| Formula | Space group | Case | Functional | Theoretical lowest direct bandgap [eV] | expt. |
|---|---|---|---|---|---|
| CdAl4As4S | R3m, #160 | -1% biaxial strain in the (10-10) plane | DFT-PBEsol | 1.485 | - |
| Al3As2Sb | P3m1, #156 | - | PBEsol0 | 2.092 | - |
| ordered Mg0.375Cd0.625S0.625Te0.375 | P3m1, #156 | - | DFT-HSE06 | 0.964 | - |
| ordered ZnSe0.5Te0.5 | P3m1, #156 | - | DFT-PBEsol | 0.549 | ZnSe0.5Te0.5 (alloy, F-43m): band gap = 2.3 eV |
| SrSiO3 (strontium metasilicate) | Pm-3m, #221 | -0.8% uniaxial strain along [110] | RS-DDH | 6.125 | - |
| ordered Cd0.5Mg0.5S0.5Se0.5 | P3m1, #156 | - | r²SCAN+D3(BJ) | 2.277 | - |
| wurtz-kesterite CZSiS | - | - | HSE12s | 3.364 | Cu2ZnSiS4 (wurtz-stannite, Pmn21): smallest direct gap = 3.32 eV (300 K) |
| AgAlS2 (silver aluminum disulfide) | P3m1, #156 | +0.5% biaxial strain in the (10-10) plane | SCAN+rVV10 | 2.270 | unstrained AgAlS2 (I-42d): band gap = 3.13 eV (single crystal, room-temperature gap) |